compound	space group	case	functional	remark	computed band gap [eV]	expt.
MoTaS2Se2	P-6m2	-	SCAN	-	0.00	-
Al₂CuPt₂MnTi₂	P4̄m2	-	MS1	-	0.00	-
HfRb₄Se₄	I4̄2m	under biaxial strain of +2.25% in the (001) plane	RS-DDH	-	4.21	-
W₂Nb₂S₇Se	P3m1	shear strain of +3.6% between the [11̄00] and [0001] directions	rev-vdW-DF2	-	0.00	-
LaIr2SnSi	I4mm	-	DFT (PBEsol)	-	0.00	-
PtNb₃	Pm3̄n	in the unit cell of Hf₃Pt	hybrid DFT (HSE06)	-	0.00	unstrained PtNb3 (A15, Pm-3n): band gap 0 eV (a metal, no gap)
beta-KrF₂	-	-	HSE06+D3(BJ)	-	4.87	-
MgZn2O3	I-4m2	+1% biaxial strain in the (110) plane	HSE06@PBE	-	3.18	MgZn2O3 (alloy, P63mc): band gap 3.99 eV (film, optical transmission)
C₇H₅NO₅	P1̄	-	HSE06+D3	-	3.63	-
CuSr	R3̄m	+1.5% biaxial strain parallel to (0001), zero out-of-plane strain	SCAN+rVV10	-	0.00	-
In₂YKCl₆	R3	R3 ordering, 100% unlike pairs	hybrid DFT (HSE06)	-	4.70	-
AlAgPtSc	F4̄3m	-	hybrid DFT (HSE06)	-	0.00	-
Au₅Mo	Cmmm	-	PBEsol+DMFT	not the ground state	0.00	-
GaRu₂Fe	Fm3̄m	at 6 gigapascals	optB86b-vdW+SOC	-	0.00	-
ZnHg₄SeTe₄	I4̄m2	under biaxial strain of +1% in the (001) plane	hybrid DFT (HSE06)	-	0.22	-
Ni₃HfSi₄	Pm	-4.5% biaxial strain parallel to (010), zero out-of-plane strain	DFT (r2SCAN)	-	0.00	-
Pt₄MgCa₂Ge₃	P4̄m2	under biaxial strain of -3% in the (110) plane	HISS	-	0.00	-
SiGe₇	P4̄m2	[001] axis strained uniaxially by +1.5%	hybrid DFT (HSE06)	-	0.70	-
HgAg₂Yb₃Ge₃	Imm2	-	LAK	4f levels left out	0.00	-
CuCa₂O₃	Immm	at 10 gigapascals	hybrid DFT (HSE06)	-	0.00	CuCa2O3 (Immm) at ambient pressure: band gap 1.7 eV (electron spectroscopy)
NbMoMgC	P-3m1	on the lattice of NbMoInC	DFT (PBEsol)	-	0.00	-
Fe2AsI	R3m	at 4.5 GPa	r2SCAN+rVV10	-	0.00	-
Co2VSi2	I4/mmm	-	MS1	-	0.00	-
Mg₂SeS	P4̄m2	[100] axis strained uniaxially by -1%	DD-r2SCANH	-	4.69	-
C₉H₅N	P1̄	at 3 gigapascals	DFT (LDA)	-	2.71	-
AuCl3	P21/c	+1.5% shear strain between [001] and [010]	r2SCAN+D3(BJ)	-	1.38	-
C6H4ClNO2	P-1	at 3 GPa	HISS	-	4.65	-
PbSnBe₂PAs₃	P1	-	DFT (PBEsol)	-	0.00	-
ScAuSe₂	P3m1	in the unit cell of AgScSe₂	MGGAC	-	1.42	-
Sc4Sb3Se	Cmmm	-	hybrid DFT (HSE06)	-	0.00	-
In₂BiScO₆	P6̄m2	-	MGGAC	-	1.38	-
MoTiNbS₆	P3m1	under biaxial strain of +1% in the (0001) plane	HSE06+D3(BJ)	-	0.00	-